First-principles data

rhombohedral Al4C3 / SevenNet-0 (machine-learned potential) / cell volume per atom 11.7 Å³ per atom [measured: volume = 11.42 Å³/atom (diffraction)]
ordered RuAsTe0.5Se0.5 [P-1, #2] / r2SCAN meta-GGA (remark: doubtful) / m_h* (harmonic average over directions) 0.545 m0
Fe1 Li1 Se2 [I-42d, #122] / HSE06 hybrid DFT (remark: not the ground state) / magnetization M 0.75 μB/atom
Ag1 Fe1 Se4 Sn1 [Imma, #74], (001) biaxial strain, ε = -1% / r2SCAN meta-GGA / magnetization M 0.14 μB/atom
Al1 P5 Y4 [I4/m, #87] / PET-OMAD-S (machine-learned potential) (remark: without LO-TO splitting) / top zone-centre optical mode 318 cm-1
W4BC [P2/c] / r2SCAN meta-GGA / N(E) within ~0.4 eV of E_F 0.420 states/eV per atom
Na2Sb2SeS3 [C2/m] / DFT (PBEsol) / cell volume per atom 23.1 Å³ per atom
low-temperature monoclinic BaBiO3 [P2_1/c, #14], (001) biaxial strain, ε = +3% / PET-OMAD-S (machine-learned potential) / E(ε) − E(0) 18.36 meV per atom / average in-plane stress (tensile positive) 5.776 GPa
Sn6AlGaN2 [Amm2] / DFT-LDA (remark: doubtful: it includes the strain energy of another functional's geometry) / E_f 0.16 eV atom⁻¹
Al2 Co2 Ir1 Mn2 Pd1 [Imma, #74] / DFT (PBEsol) / ρ 9.544 g cm⁻³ / mean distance to the closest neighbouring atom 2.523 angstrom / unit-cell parameter a 5.962 angstrom / cell length b 11.65 angstrom / c-axis length 5.814 angstrom
Al3 Co3 Ta1 W1 [Pmm2, #25] / DFT (PBEsol) / ρ 9.776 g cm⁻³ / mean distance to the closest neighbouring atom 2.489 angstrom / unit-cell parameter a 2.795 angstrom / cell length b 4.289 angstrom / c-axis length 8.822 angstrom / ⟨d⟩ from the W site to its 12 NNs 2.697 angstrom
Pb5 S6 Sn1 [P2/m, #10], pressure: 3 GPa / DFT (PBEsol) / cell volume per atom 24.1 Å³ per atom